DFT-PBEsol run on Ru2PtNiAl4 (#123), (110)-oriented surface, 4.3 Å thick film (remark: doubtful) finished: mean density of states in a window of roughly ±0.2 eV centred on E_F = 0.812 states/eV per atom
DFT-PBEsol run on Sn3GeSi2 (Cm), (010) surface, 6.4 Å film, hydrogen-capped finished: electron affinity (EA) = 3.4 eV
HSE12s run on CsCu2Cl2I (P21/m), (100) surface, 21.2 Å film finished: ionization potential (IP) = 5.7 eV
DFT-r2SCAN run on La3Ta2N6 (#139) finished: unit-cell parameter a = 4.070 Å, unit-cell parameter c = 20.18 Å, crystallographic density D_x = 8.571 g cm⁻³, mean NN distance = 2.146 Å, smallest interatomic separation = 1.944 Å [measured: a = 4.067, c = 20.451 Å (293 K, diffraction)]
HISS run on CrSnO2 (#166), N incorporated on the O sublattice, substitution level 1/14 (remark: doubtful) finished: total spin moment per cell = 20.93 μ_B
HISS run on V4N3 (#139), (100)-oriented surface, 8.1 Å thick film (remark: doubtful: it includes the strain energy of another functional's geometry) finished: surface formation energy = 1.5 J/m²
DFT-PBEsol run on Fe3Al2B2 (Cmmm), (110) surface, 11.4 Å film finished: surface formation energy = 3.2 J/m²
WC run on La4Pt3Ni (Pmm2), Au substituting for Ni, 1 in 4 (remark: doubtful: it includes the strain energy of another functional's geometry) finished: ΔE_sub = -1.2 eV